Computed values

Ca3NP (space group Pm-3m) by GW (G₀W₀@PBE) -> calculated band gap 1.75 eV
MgSiO3 (space group Pbcn), -3% biaxial strain in the (010) plane by rigid-ion Morse (force field) -> volume 10.8 Å³/atom [expt.: unstrained MgSiO3 (Pbcn): volume = 10.75 Å³/atom (diffraction)]
zinc-blende HgSe (space group F-43m), +4.5% biaxial strain in the (001) plane by DFT-PBEsol -> volume 29.3 Å³/atom [expt.: unstrained HgSe (F-43m): volume = 27.98 Å³/atom (diffraction)]
Al4Se3S (space group P3m1) by GW (G₀W₀@PBE) -> calculated band gap 2.00 eV
La2CoAlO6 (space group P4/mmm), +2% equibiaxial strain in (100) by DFT-PBE (remark: doubtful: the k-mesh, or the interpolation on it, may be too coarse) -> spin polarisation near the Fermi level -38.56 %, largest spin moment on one atom 0.217 μB
LaGa2 (space group P6/mmm) by DFT-PBEsol -> formation energy -0.73 eV/atom [expt.: formation enthalpy = -207 kJ/mol (298.15 K, liquid gallium solution calorimetry)]
YAlGa2N4 (space group R3m), on the lattice of YScGa2N4 by DFT-PBEsol -> calculated smallest direct gap 1.409 eV
W4Cr (space group R-3m), -1% equibiaxial strain in (11-20) by DFT-r2SCAN -> density of states within about 0.2 eV of the Fermi level 0.469 states/eV per atom, energy relative to the unstrained cell 5.352 meV/atom, mean in-plane stress, positive in tension -5.702 GPa
ScAl7N8 (space group Pm) by GLLB-SC -> calculated smallest direct gap 6.128 eV
Li2RuAl (space group F-43m) by DFT-PBEsol -> density 4.514 g/cm³, mean distance to the nearest neighbour 2.569 Å, lattice constant a 5.933 Å, mean distance from the Ru site to its 8 nearest neighbours 2.569 Å
FeNbO4 (iron(III) niobate) (space group Cmmm) by DFT-HSE06 -> magnetic moment 0.00 μB/atom
InBi (indium bismuthide) (space group P4/nmm), +0.5% equibiaxial strain in (001) by DFT-PBE -> volume 31.1 Å³/atom [expt.: unstrained InBi (P4/nmm): volume = 29.88 Å³/atom (diffraction)]